Experiment gives ZnTe (F-43m) a thermal conductivity of 18 W/(m K) (300 K). Within rev-vdW-DF2, ZnTe (R-3m) (remark: doubtful: two programs disagree under rev-vdW-DF2) is found to have a lattice thermal conductivity along the c axis at 300 K of 0.907 W/(m K).

Within r²SCAN, rhombohedral Ga2Al3As4Bi (R3m) (remark: doubtful: two programs disagree under PBEsol) is found to have a lattice thermal conductivity along the c axis at 300 K of 8.267 W/(m K).

Within r²SCAN, Mg2HgZnS4 (R3m) (remark: doubtful: two programs disagree under PBEsol) is found to have a lattice thermal conductivity along the c axis at 300 K of 1.005 W/(m K).

Within r²SCAN, CdHgS2 (P3m1) (4 + 4 superlattice) (remark: doubtful) is found to have a lattice thermal conductivity along the c axis at 300 K of 0.891 W/(m K).

Within GGA-PBEsol, trigonal Zn2HgS2Te (P3m1) (remark: doubtful) is found to have a lattice thermal conductivity along the c axis at 300 K of 1.800 W/(m K).

Within GGA-PBEsol, Be4Zn4S5Se3 (P3m1) (remark: doubtful) is found to have a lattice thermal conductivity along the c axis at 300 K of 9.704 W/(m K).